Simulation summary

## LiAl2S3I (Cm)
PBEsol results
remark: without LO-TO splitting
highest Γ-point phonon frequency: 461 cm^-1

## ordered TaNi2Al1.5Ga1.5 (I4/mmm), in the unit cell of V2Ni4Al3Ga3
PBEsol results
remark: without LO-TO splitting
highest Γ-point phonon frequency: 364 cm^-1

## ordered BaS0.25Se0.75 (R-3m)
SevenNet-l3i5 (machine-learned potential) results
remark: without LO-TO splitting
highest Γ-point phonon frequency: 173 cm^-1

## NaAlSe2 (C2), +1.2% axial strain in the [010] direction
r2SCAN results
remark: without LO-TO splitting
highest Γ-point phonon frequency: 444 cm^-1

## TiIrGe (P-6m2), [0001] axis strained by +1.5%, remaining dimensions unchanged
r2SCAN results
remark: without LO-TO splitting
highest Γ-point phonon frequency: 258 cm^-1

## NbMo4Pt2Ru (P-4m2)
PBEsol results
remark: without LO-TO splitting
highest Γ-point phonon frequency: 256 cm^-1

## Ti4Zn (I4/mmm), (100) in-plane biaxial strain of -1.2%
PBEsol results
remark: without LO-TO splitting
highest Γ-point phonon frequency: 274 cm^-1

## CuAt (F-43m)
HSE06 results
remark: without LO-TO splitting
highest Γ-point phonon frequency: 112 cm^-1

## Sc2Zr2Ag (I4/mmm)
r2SCAN results
remark: without LO-TO splitting
highest Γ-point phonon frequency: 182 cm^-1

## La2YAlO6 (R-3)
PET-OMAD-S (machine-learned potential) results
remark: without LO-TO splitting
highest Γ-point phonon frequency: 637 cm^-1

## ordered InP0.25As0.5Sb0.25 (R3m)
r2SCAN results
remark: without LO-TO splitting
highest Γ-point phonon frequency: 309 cm^-1

## TaCr2Mn (F-43m)
HISS results
remark: without LO-TO splitting
highest Γ-point phonon frequency: 319 cm^-1

## CsTlIn2I4 (P2/m)
r2SCAN results
remark: without LO-TO splitting
highest Γ-point phonon frequency: 77 cm^-1

## MoPt2-type VPt2, (010) in-plane biaxial strain of -2.25%
r2SCAN results
remark: without LO-TO splitting
highest Γ-point phonon frequency: 232 cm^-1

## Y2IrSi (Amm2)
HISS results
remark: without LO-TO splitting
highest Γ-point phonon frequency: 346 cm^-1

## Ba2LaRuO6 (P-1), (100) in-plane biaxial strain of -0.5%
MACE-MPA-0+D3(BJ) (machine-learned potential) results
remark: not the ground state; without LO-TO splitting
highest Γ-point phonon frequency: 721 cm^-1

## NbRuCo2 (P4/mmm)
HSE12s results
remark: without LO-TO splitting
highest Γ-point phonon frequency: 277 cm^-1

## Sr2IrCuC (P4/mmm)
PBEsol results
remark: without LO-TO splitting
highest Γ-point phonon frequency: 778 cm^-1

## Ca2LaNbO6 (C2/m)
SevenNet-0 (machine-learned potential) results
remark: without LO-TO splitting
highest Γ-point phonon frequency: 709 cm^-1

## TaP (tantalum monophosphide) (I4_1md), -3.6% axial strain in the [001] direction
PBEsol results
remark: without LO-TO splitting
highest Γ-point phonon frequency: 421 cm^-1
experimental value: unstrained TaP (I41md): highest zone-centre phonon 411 cm⁻¹ (single crystal, Raman at room temperature)

## NbV2C (Cmcm)
HSE06 results
remark: without LO-TO splitting
highest Γ-point phonon frequency: 581 cm^-1

## NaSr2AcTe2Se2 (P2/m), +1% axial strain in the [010] direction
r2SCAN results
remark: without LO-TO splitting
highest Γ-point phonon frequency: 172 cm^-1

## SrMgSb (I4/mmm), under 8 GPa pressure
SOGGA results
remark: without LO-TO splitting
highest Γ-point phonon frequency: 278 cm^-1

## TaRu2 (P-6m2)
PBEsol results
remark: without LO-TO splitting
highest Γ-point phonon frequency: 264 cm^-1